First-principles data

L12 Pt₃Sn [Pm3̄m, #221], +2% (001) biaxial strain, out-of-plane dimension fixed; r2SCAN meta-GGA; mean distance to the nearest neighbour: 2.875 Å; shortest distance from Sn to its first shell of neighbours: 2.875 Å; longest distance from Sn to its first shell of neighbours: 2.903 Å
zinc-blende cadmium(II) selenide, +2.4% equibiaxial strain in (001); GGA-PBEsol; lowest optical phonon at the zone centre (negative if imaginary): 159.6 cm⁻¹; mean lattice thermal conductivity at 300 K: 8.532 W/(m K); lattice thermal conductivity across the c axis at 300 K: 8.751 W/(m K); lattice thermal conductivity along the c axis at 300 K: 8.096 W/(m K); mean lattice thermal conductivity at 300 K with a single isotope of each element: 8.796 W/(m K) [measured: unstrained CdSe (P63mc): thermal conductivity = 0.063 W/(cm K) (300 K); unstrained CdSe (hexagonal, P63mc): thermal conductivity = 6.9 W/(m K) (single crystal, along c); unstrained CdSe (hexagonal, point group 6mm, P63mc): thermal conductivity = 6.2 W/(m K) (single crystal, in the basal plane, 293 K)]
hexagonal diamond elemental silicon [P6₃/mmc, #194]; PET-OMAD-S (machine-learned potential); volume: 20 Å³/atom [measured: Si (Fd-3m): volume = 20.02 Å³/atom (diffraction)]
B1 lead monoselenide, -0.8% equibiaxial strain in (001); TPSS; volume: 29 Å³/atom [measured: unstrained PbSe (Fm-3m): volume = 28.45 Å³/atom (120 K, diffraction)]
α′-Ag3In [Pm-3m]; GGA-PBEsol; Poisson's ratio (Hill average): 0.380; longitudinal speed of sound in a polycrystal: 3.686 km/s; transverse speed of sound in a polycrystal: 1.620 km/s; elastic Debye temperature: 208.8 K
B2 cobalt monoaluminide; RPBE (remark: without LO-TO splitting); highest zone-center phonon: 320 cm-1
SrZn2As2 [P-3m1], on the lattice of SrZn2Sb2; GGA-PBE (remark: doubtful); density of states within about 0.2 eV of the Fermi level: 0.040 states/eV per atom
SnSi₃ [P3m1, #156], +1% equibiaxial strain in (0001); GGA-PBEsol; shear modulus (Hill average): 40.67 GPa; Young's modulus (Hill average): 101.8 GPa; elastic constant C11: 121.4 GPa; elastic constant C12: 46.18 GPa; elastic constant C13: 29.53 GPa; elastic constant C33: 163.3 GPa
HfSiC₂ [P4̄m2, #115], +1% equibiaxial strain in (001); PET-MAD-S 1.6 (machine-learned potential); volume: 13 Å³/atom
rock-salt zirconium(IV) carbide; GGA-PBEsol; volume: 13 Å³/atom [measured: volume = 12.98 Å³/atom (298 K, diffraction)]
TiIn₃N₄ [Pm3̄m, #221]; DFT-LDA; formation energy: -0.3 eV/atom
cassiterite (tin(IV) oxide), initial structure: rutile; rev-vdW-DF2; volume: 13 Å³/atom [measured: volume = 11.92 Å³/atom (diffraction)]
cristobalite-like boron orthophosphate, under 8 GPa pressure; PBEsol on HSE06 bands + spin-orbit coupling; electron mobility at 300 K (mean over directions): 216.2 cm²/(V s); electron mobility at 300 K (in the basal plane): 216.5 cm²/(V s)
Zr2Mo2CN [I-4m2], on the lattice of Ti2Mo2CN; GGA-PBEsol; theoretical band gap: 0.0 eV
KYS₂ [R3̄m, #166], under 4 GPa pressure; PET-OMat-S+D3(BJ) (machine-learned potential); volume: 23 Å³/atom [measured: KYS2 (R-3m) at ambient pressure: volume = 25.54 Å³/atom (293 K, diffraction)]
Li5Zr2 [R-3m]; GGA-PBEsol; elastic constant C33: 51.15 GPa; elastic constant C44: 12.19 GPa; Poisson's ratio (Hill average): 0.284; longitudinal speed of sound in a polycrystal: 4.056 km/s; transverse speed of sound in a polycrystal: 2.226 km/s; elastic Debye temperature: 276.0 K
ScAu2Al [Fm-3m]; MS2; density of states within about 0.2 eV of the Fermi level: 0.426 states/eV per atom; mean Fermi velocity: 7.339 10⁵ m/s
Ga₂AlNP₂ [Imm2, #44]; GGA-PBEsol; lattice constant a: 3.616 Å; lattice constant b: 3.666 Å; lattice constant c: 15.02 Å; density: 4.044 g/cm³; mean distance to the nearest neighbour: 2.159 Å
AlCu [P6₃/mmc, #194]; r2SCAN meta-GGA; resistivity times mean free path, ρλ (in the basal plane): 13.38 10⁻¹⁶ Ω m²; resistivity times mean free path, ρλ (along c): 11.84 10⁻¹⁶ Ω m²
YNi2 [Fd-3m]; PET-OMAD-S (machine-learned potential) (remark: without LO-TO splitting); highest zone-center phonon: 267 cm-1
B1 lead monotelluride, under 1 GPa pressure; DFT-LDA; theoretical smallest direct gap: 0.517 eV [measured: PbTe (rocksalt, Fm-3m) at ambient pressure: smallest direct gap = 0.32 eV (300 K)]
Ru3Mo [P4/mmm], on the lattice of W3Mo; CHGNet 0.3.0 (machine-learned potential); bulk modulus: 186 GPa
c-boron monoarsenide, under uniaxial strain of +3.6% in the [111] direction; PBE+D3; volume: 14 Å³/atom [measured: unstrained BAs (F-43m): volume = 13.63 Å³/atom (diffraction)]
HfNiGe [F4̄3m, #216]; GGA-PBE; lowest optical phonon at the zone centre (negative if imaginary): 190.5 cm⁻¹